Simulation summary

- rock-salt hafnium(III) nitride (Fm-3m): TPSS electronic DOS in a window of about ±0.4 eV centered on the Fermi energy 0.287 states/eV per atom
- trigonal Mg2ZnO3 (P-3m1): DFT (PBEsol) volume per atom 9.5 Å³ per atom
- orthorhombic BST 50/50 (Amm2), neutral oxygen monovacancy (site 2 of 4), 30-atom simulation cell, with respect to the elemental phases: optB88-vdW (remark: doubtful: it includes the strain energy of another functional's geometry) formation enthalpy 6.13 eV
- orthorhombic TaNbAsP (Imm2), (010)-oriented surface, 3.4 Å thick film: DFT (PBE) VBM depth below vacuum 4.86 eV
- vacancy-ordered double perovskite Cs2TeCl6 (Fm-3m), (111) surface, 12.1 Å film: HSE06@PBE calculated lowest direct bandgap 3.635 eV
- trigonal Ge2Si (P3m1), (11-20)-oriented surface, H-capped slab of thickness 4.0 Å: DFT (PBE) E_vac − E_CBM 2.84 eV
- tetragonal Sr2HfTiO6 (I4/m): DFT (PBEsol) (remark: doubtful: it includes the strain energy of another functional's geometry) ΔEf -3.31 eV atom⁻¹
- Cr2Al, thin (110)-oriented layer, ≈8 Å thick, Al → Tl substitution at the outermost Al sites: DFT (PBEsol) mean NN distance 2.338 Å, thickness excluding van der Waals radii 7.665 Å, substituent–host nearest-neighbor distance in the film 2.749 Å
- monoclinic SnGeSeTe (Cm), (010)-oriented surface, 8.4 Å thick film: DFT (PBE) E_vac − E_CBM 3.96 eV
- PtNi2, (110) film, about 8 Å thick ({100} on the underlying cubic axes), with Au for the outermost Pt: DFT-LDA net magnetization 0.46 μB/atom
- A-type dicerium trioxide: MACE-MPA-0 (machine-learned potential) volume per atom 15.2 Å³ per atom [observed: Ce2O3 (P321): volume 15.80 Å³/atom (diffraction)]
- trigonal cadmium(II) telluride (P3m1), neutral cadmium monovacancy, supercell size: 36 atoms: DFT (PBEsol) average outward breathing displacement of the defect's nearest neighbours -0.276 Å, maximum host-atom displacement 0.312 Å